Computed values

| crystal | space group | system | method | remark | result | observed |
|---|---|---|---|---|---|---|
| Pt₄Pd₃ | Immm | neutral vacant Pd site (VPd) (next to 6 Pd and 6 Pt), Pd-rich case, periodic cell with 35 atoms | r2SCAN | - | energy of formation 1.15 eV | - |
| Ag₂HgGeTeS₃ | P1 | - | r2SCAN | - | directionally averaged hole effective mass (harmonic mean) 0.333 m₀; Ag₂HgGeTe₄–Ag₂HgGeS₄ mixing energy (I4̄ endmembers as reference) 15.89 meV per atom | - |
| Pt4NiCu4 | I4/mmm | (001) surface, 7.3 Å film | r2SCAN | - | density of electronic states g(E) within roughly 0.2 eV on either side of the Fermi level 0.970 states/eV per atom | - |
| HfPt₂NiSi₄ | Pm | Al on the Si site (AlSi) (next to 2 Ni), 1 out of 16 | vdW-DF2 | - | density of electronic states g(E) within roughly 0.4 eV on either side of the Fermi level 0.369 states/eV per atom | - |
| BiSbOS₂ | Cmc2₁ | - | PBEsol | - | optical transition energy (median) 3.351 eV; Bi₂OS₂–Sb₂OS₂ mixing energy (Cmc21 endmembers as reference) 7.163 meV per atom; directionally averaged hole effective mass (harmonic mean) 0.452 m₀ | - |
| D019 Ti₃Al | - | Li on the Ti site (LiTi), 1 out of 18 | HSE06 | - | calculated energy of the lowest unoccupied state relative to the highest occupied state 0.000 eV | - |
| CoZnSb | F-43m | Sn substituting for Sb, 1 in 8 | LDA | - | density of electronic states g(E) within roughly 0.4 eV on either side of the Fermi level 0.766 states/eV per atom | - |
| WPbO₄ | P2₁3 | Bi on the W site (BiW), 1 out of 4 | HSE06 | doubtful | calculated width of the largest electronic gap close to EF 2.107 eV | undoped WPbO4 (I41/a): optical gap = 4.3 eV (exciton peak from polarized reflectivity) |
| Pt₃AuSb₈ | R3̄ | - | PET-OMat-S (machine-learned potential) | - | K0 97 GPa | - |
| In₃Te(112̄0) slab | R3̄m | 4.1 Å thick film | LDA | - | electron work function 4.32 eV | - |
| InAlP2 | Pmm2 | neutral Cu interstitial, 24-atom cell, from the pure elements | PBEsol | - | energy of formation 1.54 eV | - |
| Sc₂CuGa₂(010) slab | C2/m | 8.2 Å thick film | r2SCAN | - | average nearest-neighbor distance ⟨dNN⟩ 2.555 Å; slab thickness d between the centres of the outermost atoms 6.649 Å; minimum atomic pair distance r_min 2.338 Å | - |
| SrPdSb(112̄0) slab | P6₃/mmc | 4.5 Å thick film | BEEF-vdW | - | electron work function 4.09 eV | - |
| SrLa₃Rh₈ | R3m | neutral Sr-on-La antisite (SrLa) (next to 1 La, 12 Rh and 3 Sr), 36-atom cell, chemical potentials of the pure elements | r2SCAN | - | energy of formation 1.27 eV | - |
| YNi₄Al | Cmmm | - | r2SCAN | - | density of electronic states g(E) within roughly 0.4 eV on either side of the Fermi level 0.621 states/eV per atom | - |
| AuZn₅ | P2₁/m | - | HSE06 | doubtful: it includes the strain energy of another functional's geometry | enthalpy of formation -0.08 eV atom⁻¹ | - |
| HgZnS₂ | I4̄2d | Ga on the Zn site (GaZn), 1 out of 8 | r2SCAN | - | lattice parameter along the a axis 5.724 Å; cell parameter along the c axis 11.13 Å; ⟨d⟩ from the doped site to its 4 NNs 2.311 Å; per-atom volume change ΔV/V0 1.299 % | - |
| La3Pt4Ga4 | C2/m | Pd substituting for Pt (6-fold site), 1 in 12 | PBEsol | - | density of electronic states g(E) within roughly 0.4 eV on either side of the Fermi level 0.495 states/eV per atom | - |
| TaMoSe₄ | - | Cl on the Se site (ClSe) (next to 3 Ta) in a sheet, 1 out of 24 | SG4 | - | electron work function 5.01 eV | - |
| Co₂NiAl₄ | R3m | - | AM05 | - | density of electronic states g(E) within roughly 0.2 eV on either side of the Fermi level 0.744 states/eV per atom; spin polarization around the Fermi energy -19.29 %; maximum spin magnetic moment on a single atom 0.704 μB | - |
| MnS₂O₆F₂ | P3̄ | neutral vacant F site (VF), supercell size: 33 atoms | LDA | - | M_tot per cell 14 μB; maximum spin magnetic moment on a single atom 4.629 μB | - |
| scheelite-type CaMoO4 | I41/a | - | PBEsol | - | effective mass of electrons 2.58 m₀ | - |
| Bi2S3 | R-3c | - | PBEsol+D3(BJ) | - | calculated minimum direct band gap 1.407 eV | Bi2S3 (Pnma): smallest direct gap = 1.7 eV (electrodeposited film) |
| BaAl₂S₂Se₂ | Cccm | neutral Li interstitial (Liᵢ), 42-atom cell, chemical potentials of the pure elements | SevenNet-0 (machine-learned potential) | - | energy of formation -1.10 eV | - |